{"formula": "layered perovskite Sr2VO4", "xc": "hybrid DFT (HSE06)", "max. atomic spin moment ms [μ_B]": 0.809}
{"formula": "tetragonal CrTi3ZrN5", "sg": "I4mm", "xc": "hybrid DFT (HSE06)", "max. atomic spin moment ms [μ_B]": 2.415}
{"formula": "rhombohedral BiFeO3", "sg": "R3m", "xc": "PBE+U", "max. atomic spin moment ms [μ_B]": 4.252, "measured": "BiFeO3 (rhombohedrally distorted perovskite, R3c): ordered moment 4.11 μB (single crystal, for Fe)"}
{"formula": "orthorhombic Ba5VSn4O15", "sg": "Cmmm", "xc": "PBE+U", "max. atomic spin moment ms [μ_B]": 1.140}